DFT results

With r2SCAN+D3(BJ), we obtain for ZrTe (zirconium monotelluride) (P4/nmm) (+1.2% (001) biaxial strain) (remark: without LO-TO splitting) a top zone-centre optical mode of 199 cm⁻¹.

With HSE06, we obtain for SrHfP2 (R-3m) (remark: without LO-TO splitting) a top zone-centre optical mode of 330 cm⁻¹.

Calculations on LiSi2P3 (Imm2) with PBEsol (remark: doubtful: differences from other cells or methods may come from unequal k-meshes, smearings or other settings; without LO-TO splitting) yield a top zone-centre optical mode of 519 cm⁻¹.

With PBEsol, we obtain for KAlSbH (R3m) (-1% biaxial strain in the (0001) plane) (remark: without LO-TO splitting) a top zone-centre optical mode of 1547 cm⁻¹.

With r2SCAN, we obtain for Sr2SeH2 (I4/mmm) (remark: without LO-TO splitting) a top zone-centre optical mode of 959 cm⁻¹.

Calculations on h-boron nitride (sheared by +1.5% between the [11-20] and [1-100] axes) with rVV10 (remark: without LO-TO splitting) yield a top zone-centre optical mode of 1331 cm⁻¹. When unstrained BN (hexagonal, AA' stacking, P63/mmc) is measured, the highest zone-centre phonon is 1366 cm⁻¹ (Raman spectroscopy).

With PBEsol, we obtain for V2In (I4/mmm) (-1% biaxial strain in the (001) plane) (remark: without LO-TO splitting) a top zone-centre optical mode of 301 cm⁻¹.

With MEAM (force field), we obtain for MnFe2Ni (I4/mmm) (+2% biaxial strain parallel to (001), zero out-of-plane strain) (remark: without LO-TO splitting) a top zone-centre optical mode of 223 cm⁻¹.